Computed values

With SevenNet-l3i5+D3(BJ) (machine-learned potential), we obtain for a sheet of Bi2Sb2SeTe5 (Cm, no. 8) (1 layer thick) a ΔE_f of -0.14 eV atom⁻¹.

With LDA, we obtain for B1 HfC (remark: doubtful: it includes the strain energy of another functional's geometry) a ΔE_f of -1.03 eV atom⁻¹. Experiment gives it a formation enthalpy of -230.1 kJ/mol (298 K).

Calculations on Sn3MgO4 (P-1, no. 2) with r2SCAN yield a ΔE_f of -1.64 eV atom⁻¹.

With PBEsol, we obtain for Na2S3 (Cmc21) a ΔE_f of -0.70 eV atom⁻¹. In the lab, Na2S3 (phase not stated) shows a formation enthalpy of -103.4 kcal/mol (298 K).

With rev-vdW-DF2, we obtain for zinc-blende GaSb (F-43m) a ΔE_f of -0.13 eV atom⁻¹. Experimentally, it has a formation enthalpy of -41.8 kJ/mol (298 K).

With PET-OMAD-S (machine-learned potential), we obtain for SnGe2CSi8 (C2, no. 5) a ΔE_f of 0.15 eV atom⁻¹.

Calculations on TiWCo4 (P-6m2, no. 187) with vdW-DF-C09 (remark: doubtful: it includes the strain energy of another functional's geometry) yield a ΔE_f of -0.18 eV atom⁻¹.

Calculations on Hf2TaW2C5 (C2/m, no. 12) with r2SCAN yield a ΔE_f of -0.58 eV atom⁻¹.

Calculations on ordered Ge0.5Sn2.5N4 (Pm, no. 6) with PET-OMat-S+D3(BJ) (machine-learned potential) yield a ΔE_f of 0.12 eV atom⁻¹.

Calculations on LaLuO3 (Imma, no. 74) with SevenNet-0 (machine-learned potential) yield a ΔE_f of -3.58 eV atom⁻¹.

With MACE-MPA-0 (machine-learned potential), we obtain for YLuO3 (R3c, no. 161) a ΔE_f of -3.75 eV atom⁻¹.

With SevenNet-l3i5 (machine-learned potential), we obtain for Sn4S5Te2Se (Cm, no. 8) a ΔE_f of -0.27 eV atom⁻¹.

Calculations on Sr5CaSnGeO2 (Amm2) with SevenNet-0 (machine-learned potential) yield a ΔE_f of -1.51 eV atom⁻¹.

With r2SCAN, we obtain for SnGeSi4 (P-1, no. 2) (remark: doubtful: it includes the strain energy of another functional's geometry) a ΔE_f of 0.06 eV atom⁻¹.

Calculations on ScIn2Cu3O6 (C2/m, no. 12) with r2SCAN yield a ΔE_f of -1.73 eV atom⁻¹.

Calculations on ordered Sn1.5Ge0.5C (P3m1, no. 156) with r2SCAN yield a ΔE_f of 0.72 eV atom⁻¹.

With SevenNet-l3i5 (machine-learned potential), we obtain for LaYScAlO6 (R3, no. 146) a ΔE_f of -3.37 eV atom⁻¹.

Calculations on ordered Mg0.5Zn0.5Se (R3m, no. 160) with LDA (remark: doubtful: it includes the strain energy of another functional's geometry) yield a ΔE_f of -0.90 eV atom⁻¹.

With PBE+D3, we obtain for Sb2SeTe2 (R3m) (remark: doubtful: it includes the strain energy of another functional's geometry) a ΔE_f of -0.16 eV atom⁻¹.

Calculations on MgCdCr4Se8 (F-43m, no. 216) with PBE (remark: doubtful: it includes the strain energy of another functional's geometry) yield a ΔE_f of -0.65 eV atom⁻¹.

With PET-OMAD-S+D3(BJ) (machine-learned potential), we obtain for Cs2HfS3 (P21/m) a ΔE_f of -1.64 eV atom⁻¹.

With PBE+D3(BJ), we obtain for Ga3P3H2 (R3m, no. 160) a ΔE_f of -0.21 eV atom⁻¹.

Calculations on Hg6MgZnS6Se2 (Cm, no. 8) with r2SCAN (remark: doubtful) yield a ΔE_f of -0.45 eV atom⁻¹.

With PBE, we obtain for Sc8InGaAl2N12 (P-1, no. 2) a ΔE_f of -1.37 eV atom⁻¹.

Calculations on HfPt2Se3S2Te (Cm, no. 8) with optB88-vdW yield a ΔE_f of -0.73 eV atom⁻¹.

Calculations on CoCuGeSi (Pmn21, no. 31) with SevenNet-0 (machine-learned potential) yield a ΔE_f of -0.16 eV atom⁻¹.

With PBE, we obtain for scheelite-type YVO4 a ΔE_f of -3.02 eV atom⁻¹.

With PBE, we obtain for PdSn4 (Ccce, no. 68) a ΔE_f of -0.23 eV atom⁻¹. Measurements on PdSn4 (Ccce) find a formation enthalpy of -135 kJ/mol.

With LAK, we obtain for La3YZr4O14 (R-3m, no. 166) (remark: doubtful: it includes the strain energy of another functional's geometry) a ΔE_f of -3.90 eV atom⁻¹.

Calculations on ScInN2 (P3m1) with PBEsol yield a ΔE_f of -0.87 eV atom⁻¹.

Calculations on B20 CoSi with LDA (remark: doubtful: it includes the strain energy of another functional's geometry) yield a ΔE_f of -0.63 eV atom⁻¹. In experiments on CoSi (P213), the formation enthalpy is -100 kJ/mol (298 K).

With PBE, we obtain for LiRuIn2 (Fm-3m) (remark: doubtful: it includes the strain energy of another functional's geometry) a ΔE_f of -0.13 eV atom⁻¹.